{"formula": "(011̄2)-oriented Ni₂Cr₂Ge₂O₉ surface", "sg": "P3̄c1", "xc": "r2SCAN+U", "ionisation energy [eV]": 5.91}
{"formula": "BaReIrB₂", "sg": "I4̄m2", "xc": "r²SCAN", "density [g/cm3]": 9.65, "ΔE vs. competing phases [meV per atom]": 118, "cohesive energy [eV atom⁻¹]": 6.16, "total DOS at the Fermi energy [per eV per atom]": 0.50}
{"formula": "CdAl₂SnSb₄", "sg": "I4̄", "xc": "HSE", "calculated Eg^dir [eV]": 0.79}
{"formula": "(112̄)-oriented Cs₂ZnSnTe₄ surface", "sg": "C2/c", "xc": "r2SCAN+rVV10", "specific surface energy [J/m2]": 0.23}
{"formula": "CaZr₂N₃", "sg": "P3̄m1", "case": "wavelength: 633, thickness: 10", "xc": "PBEsol, for the best-conducting or the mean polarisation", "lowest plasmon energy for the most conductive or the average polarisation [eV]": 1.69, "ħω at interband Im ε = 1 (best-conducting or mean polarization) [eV]": 0.54}
{"formula": "(110)-oriented Ta₂NbB₂ surface", "sg": "P4/mbm", "xc": "r²SCAN", "specific surface energy [J/m2]": 3.45}
{"formula": "ordered In₀.₅Ga₀.₅S", "sg": "P6₃mc", "xc": "r2SCAN+rVV10", "density [g/cm3]": 4.32, "ΔE vs. competing phases [meV per atom]": 43, "cohesive energy [eV atom⁻¹]": 3.64}
{"formula": "BeTe", "sg": "F-43m", "xc": "TASK", "calculated TASK lowest direct band gap minus fundamental band gap [eV]": 1.61}
{"formula": "LuCu", "sg": "Pnma", "xc": "r2SCAN+rVV10, for the best-conducting or the mean polarisation", "remark": "above a zero of ε1 at 3.77 eV that is too damped to count", "lowest plasmon energy for the most conductive or the average polarisation [eV]": 13.92}
{"formula": "Bi4In8Ga4O21", "sg": "Cm", "xc": "r²SCAN", "volume [Å3/atom]": 14.0}
{"formula": "manganous chloride (MnCl₂)", "sg": "Fd3̄m", "xc": "r2SCAN+U+rVV10", "modulus of rigidity (G) [GPa]": 15, "Young modulus [GPa]": 37}
{"formula": "yttrium oxytungstate (Y₂WO₆)", "sg": "Pbcn", "xc": "HSE", "net spin moment [μ_B/atom]": 0.00}
{"formula": "ZnB₂Se₄", "sg": "I4̄", "xc": "GGA-PBEsol", "density [g/cm3]": 5.25, "ΔE vs. competing phases [meV per atom]": 34}
{"formula": "HfAl₂", "sg": "Fd3̄m", "case": "spin-orbit: if heavy", "xc": "the Boltzmann equation for a metal (r2SCAN, scaled by Ziman's formula, with PBEsol's spin-orbit correction)", "Ziman resistivity ρe-ph at T = 77 K (r²SCAN plus SOC correction, if any) [micro-ohm cm]": 4.57}
{"formula": "Sc₂TiRe₂GeB₂", "sg": "I4cm", "case": "element: Ge", "xc": "a learned potential, harmonic, on a structure that the potential relaxed and DFT didn't", "frequency of the softest zone-centre optic mode with a machine-learning interatomic potential (negative when imaginary) [cm-1]": 102, "ML-potential frequency of the top Gamma-point phonon excluding the LO shift [cm-1]": 566, "phonon ω_min over cell-doubling q (ML potential, < 0 if imaginary) [cm-1]": 73, "largest imaginary phonon frequency from a machine-learning potential (given as negative, 0 if none) [cm-1]": 0, "maximum phonon frequency (machine-learning potential) [cm-1]": 567, "average vibrational frequency calculated with a machine-learned force field [cm-1]": 284}
{"formula": "π-stannous selenide", "sg": "P2₁3", "xc": "r²SCAN", "E_form [eV atom⁻¹]": -0.44, "experiment": "SnSe (Pnma): formation enthalpy -21.5 kcal/mol (298 K)"}
{"formula": "ordered W₀.₂₅Mo₀.₇₅Re", "sg": "Pmm2", "xc": "isotropic Eliashberg theory in r2SCAN", "isotropic Eliashberg Tc (r2SCAN) [K]": 16.7}
{"formula": "Ho₃AsSeS", "sg": "P6₃mc", "xc": "r2SCAN+rVV10", "remark": "4f moments left out", "net spin moment [μ_B/atom]": 0.00}
{"formula": "CrVO4-type indium orthovanadate", "xc": "r2SCAN+rVV10", "volume [Å3/atom]": 13.3, "experiment": "volume 13.53 Å³/atom (diffraction)"}
{"formula": "VMoN₂", "sg": "P6̄m2", "xc": "r²SCAN", "phonon-limited resistivity at 300 K along the most conductive direction (r2SCAN) [micro-ohm cm]": 12.22, "ρ_max/ρ_min over crystal directions in r2SCAN": 1.39, "resistivity due to phonon scattering at 77 K, calculated with Ziman's formula [micro-ohm cm]": 0.60, "r2SCAN phonon-limited TCR at 300 K [% per K]": 0.489, "electron transport lifetime τtr at 300 K (Drude model, r2SCAN) [fs]": 12.0, "ħω_p (r²SCAN) [eV]": 5.20}
{"formula": "MgAlF₅", "sg": "Immm", "xc": "r²SCAN", "E_form [eV atom⁻¹]": -3.81}
{"formula": "barium fluorotitanate (BaTiF₆)", "sg": "R3̄m", "xc": "r2SCAN+rVV10", "volume [Å3/atom]": 14.0}
{"formula": "CaLa₂C₆", "sg": "P2₁/c", "xc": "r²SCAN", "E_form [eV atom⁻¹]": -0.32}
{"formula": "KRuO₃", "sg": "P6₃/mmc", "xc": "r²SCAN", "density [g/cm3]": 4.97, "ΔE vs. competing phases [meV per atom]": 16, "cohesive energy [eV atom⁻¹]": 4.55}
{"formula": "hexagonal close-packed elemental ruthenium", "xc": "isotropic Eliashberg theory in r2SCAN", "Tc from the isotropic Eliashberg equations using r2SCAN with any SOC correction applied [K]": 1.4}
{"formula": "(112)-oriented Cu₅HgSn₂Te₄Se₄ surface", "sg": "P2", "xc": "r²SCAN", "specific surface energy [J/m2]": 0.38}
{"formula": "NaNi2O4", "sg": "P21/m", "case": "temperature: 300", "xc": "Boltzmann equation in the hybrid HSE06", "remark": "without scattering by spins, k-mesh untested", "average lattice thermal conductivity at 300 K from the Boltzmann transport equation (HSE06) [W/(m K)]": 14.55, "HSE06 Boltzmann-transport lattice thermal conductivity κl along the poorest-conducting direction at 300 K [W/(m K)]": 3.13, "κL anisotropy (max/min) at 300 K from the HSE06 phonon BTE": 8.15}
{"formula": "Bi2SbTe3", "sg": "P-3m1", "xc": "HSE06, intrinsic part, bands filled at 300 K", "intrinsic spin Hall conductivity calculated with HSE06 [ħ/e S/cm]": 124, "SHC for spin along the spin-current direction (HSE06) [ħ/e S/cm]": 101}
{"formula": "Y2Sc3Se5", "sg": "R-3m", "xc": "linear response in r2SCAN", "λep": 1.11}
{"formula": "gallium antimonate (GaSbO₄)", "sg": "Cmmm", "case": "temperature: 300", "xc": "HSE", "lattice thermal conductivity along the c axis at 300 K (BTE, HSE06) [W/(m K)]": 44.88}
{"formula": "MgTa₂S₄", "sg": "Pnnm", "xc": "Meep, on r2SCAN with the gap of HSE06", "wire grid polarizer contrast ratio at 365 nm [dB]": 20.8, "wire-grid polarizer transmittance at 365 nm [%]": 68}
{"formula": "BaAgP₃", "sg": "P2₁2₁2₁", "xc": "r²SCAN", "volume [Å3/atom]": 23.4}